orthorhombic ZnSiO₃ in Cmme, #67 by r²SCAN -> magnetic moment 0.00 μB/atom
rhombohedral Be₁₁Ni₆Sc₂ in R-3m, #166 by r²SCAN -> magnetic moment 0.00 μB/atom
tetragonal Bi₂YbO₄Br in P4/mmm, #123 by r²SCAN -> average volume per atom 17.1 Å³/atom [experiment: volume = 16.91 Å³/atom (diffraction)]
monoclinic ZrNa₂S₃ in C2/m, #12 by r2SCAN+D3 -> formation energy from the elements -1.75 eV/atom
CmTeCl in P4/nmm by r2SCAN+rVV10 -> average volume per atom 26.3 Å³/atom
triclinic CsHP₂O₆ in P1, #1 by r²SCAN -> magnetic moment 0.00 μB/atom
hexagonal PdMgCa in P-62m, #189 by GGA-PBE -> magnetic moment 0.00 μB/atom
monoclinic TiFe₂Cl₆ in C2/m, #12 by r2SCAN+U+rVV10 -> calculated bandgap energy 1.41 eV